Calculated properties

tetragonal CaIr2Sn2 [P4/nmm], point defect Sn_Ir (q = 0) (5-fold site), relative to the pure elements, supercell of 30 atoms by LDA (remark: doubtful: it includes the strain energy of another functional's geometry) => formation energy 0.32 eV
Ti2VTa2C5 [Cm] by SCAN+rVV10 => density of states within about 0.4 eV of the Fermi level 0.320 states/eV per atom
CoGa2 [Cmcm], (001) surface, 12.1 Å film by HSE06 => calculated band gap 0.00 eV
tetragonal YIrInGa4 [P4/mmm], point defect Va_Ir (q = 0), 28-atom simulation cell by HSE06 => density of states within about 0.4 eV of the Fermi level 0.280 states/eV per atom
orthorhombic WNiSi [Pnma], (0 0 1) facet, slab thickness = 13.9 Å by PBEsol => surface energy 2.93 J/m2
orthorhombic CsCu5Se3 [Pmma], (1 0 0) facet, slab thickness = 9.9 Å by vdW-DF2 => work function 4.34 eV
hexagonal MgPdGa [P-62m], (10-10) facet, slab thickness = 14.9 Å by r²SCAN => work function 4.25 eV
Ta3Mo5 [Im-3m], neutral Ta-on-Mo antisite (next to 8 Mo), 32-atom cell, Mo-rich by SevenNet-0 (machine-learned potential) => formation energy 0.44 eV
Zn2TeSe [Pmc21] by r²SCAN => formation energy -0.68 eV/atom
Mn2CoGe [F-43m], Bi substituting for Co, 1 in 8 by MACE-MPA-0 (machine-learned potential) => substitution energy 4.73 eV
monoclinic MgCd2ZnO4 [C2/m] by r²SCAN => mean electron effective mass 0.21 m_e
Sc3Ag3Te4Se2 [C2/m] by PET-MAD-S 1.6+D3(BJ) (machine-learned potential) => transverse speed of sound in a polycrystal 1.715 km/s, elastic Debye temperature 198.2 K
orthorhombic TiTaNi2Al2Si2 [Pmm2] by r²SCAN => density 6.922 g/cm³, mean distance to the nearest neighbour 2.541 Å, lattice constant a 3.591 Å, lattice constant b 3.767 Å, lattice constant c 8.093 Å, mean distance from Al to its 12 nearest neighbours 2.764 Å
Co3NiP4 [Pm] by r²SCAN => lattice constant a 5.046 Å, lattice constant b 3.271 Å, lattice constant c 5.561 Å
monoclinic Hf2ZrS3Se3 [Cm] by BEEF-vdW => hole mass (harmonic mean over directions) 0.290 m_e
Y2Ir3Zn [R-3m], Mn substituting for Ir, 1 in 12 by r²SCAN => density of states within about 0.4 eV of the Fermi level 0.663 states/eV per atom, spin polarisation near the Fermi level -6.16 %, net spin moment of the cell 3.771 μB, largest spin moment on one atom 3.692 μB
orthorhombic Hf2Zr3Rh3 [Immm], (1 0 0) facet, slab thickness = 8.5 Å by r²SCAN => mean distance to the nearest neighbour 2.628 Å, distance between the film's outermost nuclei 6.872 Å, shortest distance between two atoms 2.503 Å
monoclinic Cu2HfS3 [P21/m] by r²SCAN => calculated band gap 0.73 eV
trigonal Cd2ZnSe3 [P3m1], (11-20) facet, slab thickness = 4.2 Å by HISS => calculated smallest direct gap 3.274 eV; vs experimental value: bulk Cd2ZnSe3 (alloy, P63mc): band gap 1.99 eV (295 K, photoluminescence)
SrWO4 [C2/c], Ca substituting for Sr, 1 in 4 by r²SCAN => lattice constant a 7.636 Å, lattice constant b 11.79 Å, lattice constant c 5.400 Å, mean distance from the doped site to its 8 nearest neighbours 2.519 Å, change in volume per atom -2.815 %
trigonal Hf6CO2 [P-31m] by PBEsol => bulk modulus 182 GPa
cubic AgCu4Sn [F-43m], point defect Ge_Sn, 1-in-4 replacement by PET-OMAD-S (machine-learned potential) => substitution energy 0.50 eV
monoclinic germanium selenide (GeSe) [C2/m] by rVV10 => shear modulus (Hill average) 19.70 GPa, Young's modulus (Hill average) 48.93 GPa, Poisson's ratio (Hill average) 0.242
tetragonal PdFeOTe [P4/nmm], (1 0 0) facet, slab thickness = 5.8 Å by HISS => largest spin moment on one atom 3.890 μB
Bi2Se3 [P21/m], (100) surface, 14.4 Å film by PBEsol => ionization energy 5.50 eV
LaYIrGa, (010)-oriented slab, thickness ≈ 10 Å, indices referred to the ordered cell by HISS+SOC => calculated band gap 0.00 eV
orthorhombic Pd2B [Pnnm], point defect Li_Pd, 1-in-16 replacement by HSE06 => density of states within about 0.4 eV of the Fermi level 0.205 states/eV per atom
anti-Ruddlesden-Popper Na4OI2, (1 0 0) facet, slab thickness = 6.9 Å by r²SCAN => surface energy 0.31 J/m2
orthorhombic Ru3RhCo5 [Fmm2] by r²SCAN => density 10.50 g/cm³, mean distance to the nearest neighbour 2.515 Å, lattice constant a 3.608 Å, lattice constant b 11.07 Å, lattice constant c 11.10 Å, mean distance from Rh to its 12 nearest neighbours 2.613 Å
NaO3 [Imm2], (010) surface, 8.1 Å film by vdW-DF => work function 5.36 eV
tetragonal AgAl3In2Se8 [P-4] by WC => volume 25.7 Å³/atom
Fe5Co6Si [Immm], (001) surface, 17.7 Å film by PBEsol => mean distance to the nearest neighbour 2.383 Å, distance between the film's outermost nuclei 15.88 Å, shortest distance between two atoms 2.304 Å